Calculated properties

PBE+U gives BaMn4O9 (space group Pmmn) a magnetic moment per atom of 0.86 Bohr magnetons per atom.
r2SCAN meta-GGA gives orthorhombic InGaAs$_2$ (space group Aem2, #39) (-1% uniaxial strain along [001]) a unit cell dimension a of 8.375 Å, a b of 8.353 Å, a cell length c of 11.61 Å, a crystal density of 5.469 g/cm³, a mean nearest-neighbor separation of 2.498 Å and a minimum first-shell coordination distance d$_{min}$ of Ga of 2.453 Å.
DFT (PBE) gives orthorhombic Fe$_3$CoB$_4$ (space group Imm2, #44) (+0.5% uniaxial strain along [100]) a volume of 8.0 Å³ per atom.
optB88-vdW gives orthorhombic Mo₃ReS₈ (space group Pmm2) ((010) biaxial strain, ε = +1%) an electronic density of states near the Fermi level (within about 0.4 eV) of 0.251 states/eV per atom.
PBE+D3(BJ) predicts that tetragonal SnMgO$_2$ (space group P4mm, #99) (at 3 GPa) (remark: doubtful) has a unit cell dimension a of 3.835 Å and a cell length c of 4.190 Å.
PET-OMat-S (machine-learned potential) gives monoclinic MgHgW$_2$O$_8$ (space group P2, #3) a compression modulus of 116 GPa.
MS2 gives Pd5CoSi2Ge (space group Amm2) (-3% uniaxial strain along [100]) an electronic density of states near the Fermi level (within about 0.2 eV) of 0.447 states/eV per atom.
r2SCAN meta-GGA gives body-centered tetragonal zinc oxide (+1% biaxial strain in the (001) plane) (remark: without LO-TO splitting) an ω$_{max}$(Γ) of 590 cm^-1. When ZnO (P63mc) is measured, the highest zone-centre phonon is 552 cm⁻¹ (the silent B1 mode, at 10 K, by inelastic neutron scattering, on a single crystal).
HSE06@PBE predicts that tetragonal GeSi$_7$ (space group I$\bar{4}$2m, #121) has a calculated minimum direct band gap of 1.254 eV.
DFT (PBE) predicts that trigonal Ga$_2$InP$_2$Sb (space group P3m1, #156) has a G$_{VRH}$ of 33.13 GPa, a Hill-averaged Young's modulus of 83.18 GPa, a C11 of 104.8 GPa, a C12 of 34.63 GPa, a C13 of 27.82 GPa and a C33 of 120.2 GPa.
PET-OMAD-S (machine-learned potential) predicts that titanium nitride has a ΔE$_f$ of -1.97 eV per atom. When it is measured, the formation enthalpy is -336 kJ/mol (NaCl type, 298 K).
r2SCAN meta-GGA predicts that rhombohedral TiTaNb$_2$Co$_8$ (space group R3m, #160) (+3% biaxial strain in the (0001) plane, other dimensions held) has an electronic density of states near the Fermi level (within about 0.4 eV) of 1.461 states/eV per atom, a strain energy per atom of 36.69 meV/atom and an average in-plane normal stress (+ tensile, − compressive) of 15.25 GPa.